DFT results

formula & symmetry & case & theory & remark & result & measured \\
\hline
WPtNi$_2$ & I-4m2 & - & r²SCAN+rVV10 & - & density of states within about 0.2 eV of the Fermi energy 0.616 states/eV per atom; ⟨v$_F$⟩ 3.355 10⁵ m/s; unscreened plasma energy averaged over polarisation directions 4.080 eV; basal-plane Drude plasma energy ħω_p 4.702 eV; unscreened plasma frequency along c 2.389 eV; directionally averaged resistivity–mean free path product 11.59 10⁻¹⁶ Ω m² & - \\
Li$_6$Br$_2$I$_3$Cl & P1 & - & PBEsol & - & ΔE$_f$ -1.54 eV/atom & - \\
BaB2SiS6 & P1 & - & PBEsol & without LO-TO splitting & highest phonon wavenumber at q = 0 (without LO–TO splitting) 704 cm⁻¹ & - \\
Ta$_3$Rh & Fm-3m & - & r2SCAN & - & computed energy gap 0.00 eV & Ta3Rh (A15, Pm-3n): band gap = 0 eV (a metal, no gap) \\
SnSi$_3$ & P-4m2 & at a pressure of 2 GPa & SG4 & - & atomic volume 22.5 Å³ per atom & - \\
V$_6$RhSi & Pm-3 & - & r2SCAN & - & ΔE$_f$ -0.42 eV/atom & - \\
FeAs$_2$ & I4/mcm & - & HISS & - & lowest optical phonon frequency at Γ (imaginary shown as negative) -101.4 cm⁻¹ & - \\
Ga$_3$AlSb$_4$ & P-43m & - & CAM-B3LYP & - & computed direct gap E$_g$,dir 3.056 eV & - \\
AuCu & Pmmn & - & LDA & - & density of states within about 0.2 eV of the Fermi energy 0.269 states/eV per atom; ⟨v$_F$⟩ 9.780 10⁵ m/s & - \\
Cr$_2$MoFe & Fm-3m & - & PBEsol & not the ground state & lowest optical phonon frequency at Γ (imaginary shown as negative) 170.8 cm⁻¹ & - \\
CsAlTe$_2$ & I4/mcm & - & PET-MAD-S 1.6 (machine-learned potential) & without LO-TO splitting & highest phonon wavenumber at q = 0 (without LO–TO splitting) 347 cm⁻¹ & - \\
Mo2SSe2Te & P3m1 & - & r²SCAN+rVV10 & without LO-TO splitting & highest phonon wavenumber at q = 0 (without LO–TO splitting) 365 cm⁻¹ & - \\
CoPt$_3$O$_6$ & Cmmm & at a pressure of 4 GPa & r²SCANh & not the ground state & maximum site-projected spin moment 2.713 Bohr magnetons & - \\
Hf$_3$TiN$_4$Br$_4$ & Pm & - & r²SCAN0+SOC & - & computed energy gap 3.13 eV & - \\
Au$_7$Cu & Fm-3m & - & PET-OMat-S (machine-learned potential) & - & ΔE$_f$ 0.00 eV/atom & - \\
Sc$_2$WN$_4$ & Fddd & - & PBEsol & doubtful & static k value 33.6 & - \\
Hf$_2$ZrGeO$_8$ & C222 & - & GW (G₀W₀@PBEsol) & - & computed energy gap 5.73 eV & - \\
TaHfInC & P-6m2 & cell parameters taken from TaNbInC & HSE03 & - & computed energy gap 0.00 eV & - \\
Mg$_5$Se$_2$Te$_3$ & I-4m2 & +1.6% [001] uniaxial strain, lateral dimensions fixed & HSEsol & - & computed energy gap 2.82 eV & - \\
Ta$_4$Rh & I4/m & - & r2SCAN & - & a-axis length 7.176 Å; lattice parameter c 3.315 Å; crystallographic density D$_x$ 16.08 g/cm3; avg. NN distance r$_{NN}$ 2.799 Å & - \\
Si3Ge2Sn & P3m1 & -2.4% uniaxial strain along [0001] & WC & - & density of states within about 0.2 eV of the Fermi energy 0.074 states/eV per atom & - \\
zinc-blende CdS & F-43m & +2.4% uniaxial strain along [111], other dimensions held & r2SCAN & - & static k value 9.5 & unstrained CdS (P63mc): static permittivity = 10 \\
Sr$_2$PbO$_4$ & P2$_1$/m & - & PBEsol & - & ΔE$_f$ -1.93 eV/atom & Sr2PbO4 (Pbam): formation enthalpy = -1565 kJ/mol, or -2.317 eV/atom (powder, 298.15 K, isoperibol solution calorimetry in 6M HCl) \\
Na3TaSe3S & Cm & - & PBEsol & - & incompressibility 21 GPa & - \\
CaZrPbO5 & P-1 & - & PBEsol & - & static k value 34.7 & - \\
CS$_{14}$ & R-3m & at a pressure of 1.5 GPa & RS-DDH & - & computed energy gap 3.93 eV & - \\
ZrTa$_2$C & P6$_3$/mmc & cell parameters taken from ZrW$_2$C & HSE12s+SOC & - & computed energy gap 0.00 eV & - \\
SrPdAs & P6$_3$/mmc & - & GAM & - & atomic volume 25.3 Å³ per atom & - \\
IrIn$_2$ & C2/m & - & r2SCAN & - & minimum distance from In to its nearest neighbors 2.739 Å; longest In–neighbour distance in the first coordination sphere 3.232 Å & - \\
AgInSe$_2$ & Pmn2$_1$ & - & PBEsol & - & ΔE$_f$ -0.31 eV/atom & AgInSe2 (I-42d): formation enthalpy = -241.8 kJ/mol \\
Sc$_5$YO$_9$ & P31m & - & PBEsol & - & atomic volume 11.2 Å³ per atom & - \\
CsK$_3$Se$_2$ & P-4m2 & - & HSE06 & - & computed energy gap 2.65 eV & - \\